At the DFT-r2SCAN level, NaO in P-62m shows a volume of 12.1 Å³/atom. In the lab, it shows a volume of 12.48 Å³/atom (diffraction).
According to DFT-PBEsol, TiSn3S6Se2 in Cm has a volume of 23.1 Å³/atom.
According to rev-vdW-DF2, MoW2TaS8 in Pmm2 ([100] axis strained uniaxially by -1%) has a volume of 18.1 Å³/atom.
At the r2SCAN+rVV10 level, 2H-tungsten(IV) selenide shows a volume of 20.7 Å³/atom. Experimentally, it has a volume of 20.26 Å³/atom (diffraction).
At the DFT-PBEsol level, Fe2Pd in P-3m1 shows a volume of 12.7 Å³/atom.
At the DFT-r2SCAN level, Au2CuInSn in P3m1 (-4.5% biaxial strain in the (11-20) plane) shows a volume of 19.5 Å³/atom.
According to PBE+D3(BJ), zinc tin nitride (ZnSnN2) in R3m has a volume of 13.9 Å³/atom.
At the MACE-MPA-0 (machine-learned potential) level, HfZrTi2O8 in Pmmm shows a volume of 11.9 Å³/atom.
At the DFT-PBE level, CsCl-type ZrCu shows a volume of 17.5 Å³/atom.
At the MACE-MPA-0 (machine-learned potential) level, Ca2ZrSnO6 in Amm2 shows a volume of 15.1 Å³/atom.
According to SevenNet-l3i5 (machine-learned potential), Ag3Zn in P63/mmc has a volume of 17.2 Å³/atom.
At the DFT-PBE level, Mo2Nb2CN3 in P2/m ([010] axis strained uniaxially by -1%) shows a volume of 10.4 Å³/atom.
According to PET-OMat-S (machine-learned potential), NiRuSi4 in P4/mmm has a volume of 14.3 Å³/atom.
At the PET-OMat-S (machine-learned potential) level, NiCo3Si4 in R3 ((0001) in-plane biaxial strain of +3%) shows a volume of 11.4 Å³/atom.
According to MACE-MPA-0 (machine-learned potential), C14 Laves phase Mn2Th in P63/mmc has a volume of 17.2 Å³/atom.
According to MACE-MPA-0+D3(BJ) (machine-learned potential), hafnium(IV) silicate (HfSiO4) in F-43m has a volume of 23.3 Å³/atom. In the lab, HfSiO4 (I41/amd) shows a volume of 10.73 Å³/atom (diffraction).
At the DFT-PBEsol level, RhAuBi4 in I422 shows a volume of 24.2 Å³/atom.
At the DFT-PBE level, Cd2SeTe in P-6m2 shows a volume of 26.3 Å³/atom.
According to PBE+D3(BJ), cubic spinel trigermanium tetranitride has a volume of 10.2 Å³/atom.
At the DFT-PBE level, w-indium mononitride shows a volume of 16.3 Å³/atom. As measured, it has a volume of 15.39 Å³/atom (diffraction).
According to GFN1-xTB (tight binding), Ge5Si3 in P3m1 (under 4 GPa) has a volume of 22.3 Å³/atom.
At the PET-OMat-S (machine-learned potential) level, Sn2CuAgNi4 in P4/mmm ([100] axis strained uniaxially by -0.5%) shows a volume of 14.0 Å³/atom.
According to DFT-PBEsol, GeSi2 in Imma (at 6 GPa) has a volume of 19.7 Å³/atom.
According to CHGNet 0.3.0+D3(BJ) (machine-learned potential), KNbO3 in P4mm (+0.8% uniaxial strain along [100]) has a volume of 13.4 Å³/atom. When unstrained KNbO3 (P4mm) is measured, the volume is 12.98 Å³/atom (diffraction).